Calculated properties

gold (Au) in P6/mmm, hexagonal | HSE06 hybrid DFT | computed band gap: 0.00 eV; vs experiment: Au (Fm-3m): band gap 0 eV (a metal, no gap)
Pd4Ag2ZnHg in P4/mmm, tetragonal, m/n superlattice, m = 1, n = 1 | r2SCAN meta-GGA | computed band gap: 0.00 eV
CsZnAs in P6_3/mmc, hexagonal | HSE06 hybrid DFT | computed band gap: 1.16 eV
NbTiMoCo in P4mm, tetragonal | GGA-PBEsol | computed band gap: 0.00 eV